* B11 AgTi (space group P4/nmm, no. 129): MACE-MPA-0 (machine-learned potential) ΔH_f -0.1 eV per atom [observed: formation enthalpy = -3.199 kJ/mol (powder, direct synthesis calorimetry)]
* monoclinic Ge₅Pb₂Si₅ (space group Pm, no. 6), m/n superlattice, m = 1, n = 1: r2SCAN+SOC (remark: doubtful: it includes the strain energy of another functional's geometry) ΔH_f 0.2 eV per atom
* monoclinic Ag₂CdGaInZn (space group Pm, no. 6), m/n superlattice, m = 2, n = 2: MACE-MPA-0 (machine-learned potential) (remark: doubtful: the cells may differ in a second way, such as a distortion that only some of them made, so their differences needn't come from the stated change) ΔH_f 0.0 eV per atom
* tetragonal Pd₂Ti (space group I4/mmm, no. 139): r2SCAN ΔH_f -0.7 eV per atom